formula & symmetry & case & observed & theory & remark & result \\
\hline
tetragonal Si$_2$W & - & uniaxial strain ∥ [110]: -2.4% & - & AM05 & - & density of states within about 0.2 eV of the Fermi energy 0.089 states/eV per atom \\
GeSiV$_2$Zr$_2$ & P4mm & - & - & r²SCAN & - & volume per atom 16.6 Å3/atom \\
ScGaN2 & P3m1 & +1.5% biaxial strain in the (11-20) plane & - & GGA-PBEsol & without LO-TO splitting & maximum zone-center phonon frequency (no LO-TO splitting) 608 cm⁻¹ \\
BaH$_2$ & Fm$\bar{3}$m & - & BaH2 (Pnma): volume = 18.54 Å³/atom (diffraction) & r²SCAN & - & volume per atom 21.1 Å3/atom \\
Cu2GaScO4 & P-3m1 & - & - & AM05 & - & volume per atom 11.9 Å3/atom \\
CGe$_3$ & P6$_3$mc & - & - & RPBE & - & density of states within about 0.2 eV of the Fermi energy 0.170 states/eV per atom \\
CdMgS$_2$ & R3m & (0001) in-plane biaxial strain of +2% & - & GGA-PBEsol & - & relative change in the (0001) interplanar spacing -1.758 % \\
F$_4$MgRb$_2$ & I4/mmm & with the lattice vectors of K$_2$MgF$_4$ & - & HSE06@PBE & - & theoretical smallest direct gap 9.475 eV \\
TaVNb2S8 & - & sheet, -1.2% biaxial strain in its plane & - & WC & - & density of states within about 0.2 eV of the Fermi energy 0.579 states/eV per atom; maximum local spin moment 0.836 μ_B \\
O$_8$SiTi$_3$ & C2/m & - & - & r²SCAN & - & theoretical smallest direct gap 1.988 eV \\
MoS$_8$Ta$_2$W & P3m1 & at 3 GPa & - & LDA & - & density of states within about 0.4 eV of the Fermi energy 0.323 states/eV per atom \\
HfZr3O8 & P-4m2 & -0.8% uniaxial strain along [001] & - & MACE-MPA-0 (machine-learned potential) & - & total energy per atom referenced to zero strain 0.627 meV per atom; applied uniaxial stress (σ > 0 for tension) -2.183 GPa \\
GeN$_4$SiZn$_2$ & P2$_1$ & (001)-plane biaxial strain: +1%, cell clamped out of plane & - & HSE06@PBE & - & theoretical smallest direct gap 4.174 eV \\
SbSe$_4$V & P$\bar{6}$m2 & - & - & PBE+D3(BJ) & - & lattice constant a 3.465 Å; length of lattice vector c 12.85 Å; ρ 6.072 g/cm3; average nearest-neighbor distance ⟨d$_{NN}$⟩ 2.654 Å; minimum first-shell coordination distance d$_{min}$ of Sb 2.776 Å; d$_{max}$ from Sb to its first coordination shell 2.776 Å \\
InNa & Fd$\bar{3}$m & - & volume = 24.63 Å³/atom (diffraction) & LDA & - & volume per atom 22.8 Å3/atom \\
AlCTi$_3$ & Pm$\bar{3}$m & at 4 GPa & - & GGA-PBE & - & density of states within about 0.2 eV of the Fermi energy 0.561 states/eV per atom \\